Calculated properties

formula  symmetry  system  method  V/N [Å³/atom]  experiment
4H-zinc monosulfide  -  -  r²SCAN  19.6  volume = 19.81 Å³/atom (4-layer polytype, diffraction)
Ni2Pd  C2/m  -  EAM (force field)  12.4  -
NiB2SiO6  R-3  -  GGA-PBEsol  8.0  -
Au2C3S3  P-1  -  PET-OMAD-S (machine-learned potential)  17.7  -
uranous-uranic oxide  Cmmm  under biaxial strain of +1.5% in the (010) plane  r²SCAN  15.6  unstrained U3O8 (C222): volume = 15.08 Å³/atom (diffraction)
C2N2Se3  Pnma  pressure: 2 GPa  rVV10  19.1  C2N2Se3 (Pnma) at ambient pressure: volume = 21.99 Å³/atom (diffraction)
AlAuTi2  I4/mmm  -  LDA  15.4  -
Sn4Si9C  Cm  -1.6% uniaxial strain along [001]  HSE06  21.4  -
NiCo10Fe  Pmm2  pressure: 20 GPa  EAM (force field)  10.2  -
RhTi2  I4/mmm  pressure: 10 GPa  LDA  13.8  -
copper(II) tantalate  Cmmm  -  r²SCAN  11.5  -
C14H12Cl6Si2  P-1  pressure: 1.5 GPa  rVV10  11.9  C14H12Cl6Si2 (P-1) at ambient pressure: volume = 13.78 Å³/atom (293 K, diffraction)
ZrSeTe  I2_12_12_1  -  GGA-PBEsol  34.2  -
SnGa2ZnO6  R3  +2% uniaxial strain parallel to [11-20]  HSE06  10.6  -
Sn4CuMnSc2  Amm2  -  SevenNet-l3i5 (machine-learned potential)  21.0  -
C20H18  C2  under biaxial strain of +2.4% in the (001) plane  HSE06+D3  9.1  unstrained C20H18 (C2): volume = 9.16 Å³/atom (130 K, diffraction)
NaCuMnSe2  Cm  -  GGA-PBEsol  19.9  -
SrNS4  P-1  -  WC  20.2  -
PbSnMo6  P4/mmm  -  rMS-RPBEl  16.9  -
SnPtHf6  P-3  under biaxial strain of +4.5% in the (0001) plane  GGA-PBEsol  20.9  -
SrBa2O3  Immm  Imm2 site ordering  rigid-ion Morse (force field)  19.5  -
Cd2Sn2SeTe3  Cmmm  -  GGA-PBEsol  27.7  -
CoScBC  Pmc2_1  -  HSE06  10.9  -
SnZn4GeO8  C2/m  -  HSE06  11.1  -